NbTaGe (I4/mmm) by DFT-PBEsol → volume 17.0 Å³/atom
Hf<sub>2</sub>Sn<sub>3</sub>Te<sub>10</sub> (P-3m1), -1% equibiaxial strain in (0001) by r2SCAN+D3(BJ) → density of states within about 0.4 eV of the Fermi level 0.292 states/eV per atom, energy relative to the unstrained cell 1.849 meV/atom, mean in-plane stress, positive in tension -0.977 GPa
cadmium germanium nitride (CdGeN<sub>2</sub>) (R-3m) by DFT-PBEsol → elastic constant C44 -13.96 GPa
HfZrTa<sub>2</sub>NbC<sub>5</sub> (Imm2), +1.5% equibiaxial strain in (001) by PET-OMAD-S (machine-learned potential) → volume 11.7 Å³/atom
C6N12O16 (P21/c), at 1 GPa by DD-PBE0 → computed band gap 5.71 eV
Ba<sub>4</sub>Pd (Pm-3m) by DFT (LDA) → volume 44.1 Å³/atom
Cs<sub>2</sub>HfO<sub>3</sub> (Cmce) by DFT (LDA) (remark: doubtful: it includes the strain energy of another functional's geometry) → energy of formation -2.65 eV/atom
ordered VSe<sub>0.25</sub>Te<sub>1.75</sub> (P3m1) by vdW-DF2 → energy of formation -0.27 eV/atom
Co4Ni (Immm), +1.6% biaxial strain in the (100) plane by DFT-PBEsol → volume 10.6 Å³/atom
TiRhCoPb (F-43m) by DFT-r2SCAN (remark: not the ground state) → density of states within about 0.2 eV of the Fermi level 0.203 states/eV per atom, mean Fermi velocity 2.791 10⁵ m/s, spin polarisation near the Fermi level 91.69 %, shear modulus (Hill average) 49.96 GPa, Young's modulus (Hill average) 136.0 GPa, elastic constant C11 199.7 GPa
CrGaF<sub>6</sub> (R-3), with the lattice vectors of CrAlF<sub>6</sub> by GW (G0W0@HSE06) → computed band gap 8.09 eV
Na2AgTlF6 (R3), -2% biaxial strain in the (11-20) plane by DFT-r2SCAN → energy relative to the unstrained cell 2.376 meV/atom, mean in-plane stress, positive in tension -1.063 GPa
barium tetragermanate (BaGe<sub>4</sub>O<sub>9</sub>) (P321), -1.6% equibiaxial strain in (11-20) by rigid-ion Morse (force field) (remark: doubtful: the cell isn't fully relaxed) → energy relative to the unstrained cell 3.195 meV/atom, mean in-plane stress, positive in tension -2.297 GPa
In<sub>2</sub>GaTeSe<sub>2</sub> (Cm), -3% strain applied along the [100] axis by DFT (LDA) → computed band gap 0.47 eV
cubic spinel zinc gallate, (001)-plane biaxial strain: +1.5%, cell clamped out of plane by DFT-HSE06 → computed smallest direct gap 4.299 eV, energy relative to the unstrained cell 5.425 meV/atom, mean in-plane stress, positive in tension 5.824 GPa
SrAuAs (P-6m2), -1.2% equibiaxial strain in (0001) by DFT-r2SCAN → strain normal to the (0001) plane 0.709 %
TaNbCN (R-3m) by DFT-PBEsol → volume 10.8 Å³/atom
calcium telluride (CaTe) (Pm-3m), at 1 GPa by MS-B86bl → computed band gap 0.15 eV; vs lab value: CaTe (Fm-3m) at ambient pressure: optical gap 4.1 eV
manganese tetraboride (MnB<sub>4</sub>) (Pnnm), +0.75% strain applied along the [001] axis by DFT-PBEsol → density of states within about 0.2 eV of the Fermi level 0.178 states/eV per atom, spin polarisation near the Fermi level -22.11 %, largest spin moment on one atom 0.561 μB, energy relative to the unstrained cell 0.529 meV/atom, uniaxial stress, positive in tension 3.469 GPa
Ba2TaGeO6 (P4/mmm), on the lattice of Ba2TaSnO6 by DFT-PBEsol → elastic constant C33 143.0 GPa, elastic constant C44 76.19 GPa, Poisson's ratio (Hill average) 0.212, longitudinal speed of sound in a polycrystal 5.304 km/s, transverse speed of sound in a polycrystal 3.207 km/s, elastic Debye temperature 434.1 K
ordered MoOI<sub>0.5</sub>Cl<sub>3.5</sub> (P1), at 1 GPa by DFT (LDA) → computed smallest direct gap 0.605 eV
rhombohedral bismuth ferrite (R3c), -1% equibiaxial strain in (11-20) by mTASK → largest spin moment on one atom 4.192 μB; vs lab value: unstrained BiFeO3 (rhombohedrally distorted perovskite, R3c): ordered moment 4.11 μB (single crystal, for Fe)
HfCo<sub>2</sub>NiSi<sub>5</sub> (P3m1), -0.8% strain applied along the [0001] axis by SOGGA → volume 13.6 Å³/atom
ScAgSi<sub>2</sub> (P4/nmm) by OFR2 → energy of formation -0.25 eV/atom